Computed values

PBEsol+D3 run on 3C-SiC [F-43m], +4.5% biaxial strain in the (001) plane finished: calculated smallest direct gap = 4.326 eV; vs lab value: unstrained SiC (3C, F-43m): smallest direct gap 6.0 eV (298 K)
HSE03 run on SrCd2P2 [P-3m1, #164] finished: calculated smallest direct gap = 1.292 eV; vs lab value: band gap 1.29 eV (a direct gap, at 298 K, by photoluminescence, on a powder)
LDA run on BiSbSe3, sheet finished: calculated smallest direct gap = 1.007 eV
SCAN run on MgCd2PAs [P3m1, #156], +3.6% uniaxial strain along [11-20], other dimensions held finished: calculated smallest direct gap = 0.392 eV
HSE06 run on KLaSTe [R3m, #160] finished: calculated smallest direct gap = 2.983 eV
PBEsol run on Rb2PtCl4 [P4/mmm], +3% uniaxial strain along [110], other dimensions held finished: calculated smallest direct gap = 1.954 eV
HSE06@PBE run on BaPbHf2O6 [P4/mmm], -0.8% biaxial strain in the (001) plane (remark: doubtful: the step to a band edge, which was taken from another method's bands, may not hold here) finished: calculated smallest direct gap = 5.030 eV
r2SCAN run on Sc2AlGaO6 [Cm] finished: calculated smallest direct gap = 4.611 eV
PBEsol0 run on ordered W0.5Mo0.5Se2 [P-6m2, #187] finished: calculated smallest direct gap = 2.518 eV; vs lab value: W0.5Mo0.5Se2 (alloy, P63/mmc): smallest direct gap 1.56 eV (optical absorption at room temperature)
PBEsol+D3(BJ) run on GaS [R3m], +1.2% uniaxial strain along [0001] finished: calculated smallest direct gap = 1.815 eV; vs lab value: unstrained GaS (P63/mmc): smallest direct gap 2.8 eV (298 K, approximate one-photon absorption edge)
HSE06 run on Pb2SSe [P-3m1] finished: calculated smallest direct gap = 1.736 eV; vs lab value: PbS0.5Se0.5 (alloy, Fm-3m): band gap 0.33 eV (300 K)
WC run on ScGaN2 [P3m1] finished: calculated smallest direct gap = 2.255 eV
GLLB-SC run on ordered Mg0.5Cd0.5Se0.25Te0.75 [Fmm2, #42] finished: calculated smallest direct gap = 2.554 eV
HSE06 run on ordered MgSn0.5Ge0.5O3 [R3, #146], at 4 GPa finished: calculated smallest direct gap = 5.260 eV
HSE06@PBE run on tsumgallite (HGaO2), -0.75% uniaxial strain along [010] finished: calculated smallest direct gap = 5.401 eV; vs lab value: HGaO2 (α, orthorhombic, Pnma): optical gap 5.27 eV (direct allowed, sol-gel film on quartz annealed at 300 C, UV-VIS absorption)
r2SCAN run on Hf3TiO8 [P4/mmm] finished: calculated smallest direct gap = 1.794 eV
PBE0@PBE run on TlPbI2Br [P4/mmm] finished: calculated smallest direct gap = 2.370 eV
PBE+D3(BJ) run on α-cristobalite silicon(IV) oxide [P41212, #92] finished: calculated smallest direct gap = 5.530 eV; vs lab value: SiO2 (P42/mnm): optical gap 8.75 eV (single crystal, 290 K, optical absorption threshold)
PBEsol+SOC run on Ga3P2As [Imm2, #44], +2.4% uniaxial strain along [001] finished: calculated smallest direct gap = 0.848 eV
MS2 run on ilmenite cadmium metastannate [R-3, #148] finished: calculated smallest direct gap = 1.437 eV; vs lab value: band gap 3.07 eV (ilmenite)
HSEsol run on HfSn3O8 [P2, #3], on the lattice of HfTi3O8 finished: calculated smallest direct gap = 4.714 eV
PBE0@PBE run on In3GaAl2N6 [P3m1, #156] finished: calculated smallest direct gap = 1.800 eV
HSE06@PBE run on MgGeSb2 [Pna21] finished: calculated smallest direct gap = 0.984 eV
HSE06@PBE run on Ba2LaNbO6 [C2/m, #12] finished: calculated smallest direct gap = 5.071 eV
HSE06@PBE run on gallium sesquioxide [R3m, #160] finished: calculated smallest direct gap = 3.543 eV; vs lab value: Ga2O3 (β, C2/m): smallest direct gap 4.9 eV (ARPES)
PBEsol run on KSrCO3F [P-6m2, #187], +0.75% uniaxial strain along [0001] finished: calculated smallest direct gap = 4.139 eV; vs lab value: unstrained KSrCO3F (P-6m2): optical gap 6.36 eV (single crystal, UV transmission cut-off wavelength)
PBE0 run on Sn3Si [P-4m2], -3% biaxial strain in the (100) plane (remark: doubtful: the step to a band edge, which was taken from another method's bands, may not hold here) finished: calculated smallest direct gap = 0.657 eV
HSEsol run on rutile tin(IV) oxide [P42/mnm, #136], +2% biaxial strain in the (001) plane finished: calculated smallest direct gap = 2.085 eV; vs lab value: unstrained SnO2 (P42/mnm): band gap 3.5 eV (approximate)
optB88-vdW run on ordered PbS0.2Se0.4Te0.4 [R3m, #160], +1.2% biaxial strain in the (0001) plane finished: calculated smallest direct gap = 0.726 eV
PBE+D3(BJ) run on diindium trisulfide [R-3m, #166], on the lattice of Sb2S3 finished: calculated smallest direct gap = 1.051 eV; vs lab value: unstrained In2S3 (β, I41/amd): smallest direct gap 2.03 eV (300 K, optical)
HSE06@PBE run on MgZn2O3 [P3m1, #156], +0.75% biaxial strain in the (0001) plane finished: calculated smallest direct gap = 2.922 eV; vs lab value: MgZn2O3 (alloy, P63mc): band gap 3.99 eV (film, optical transmission)
HSE06 run on SbBiO4 [Cmcm] finished: calculated smallest direct gap = 3.756 eV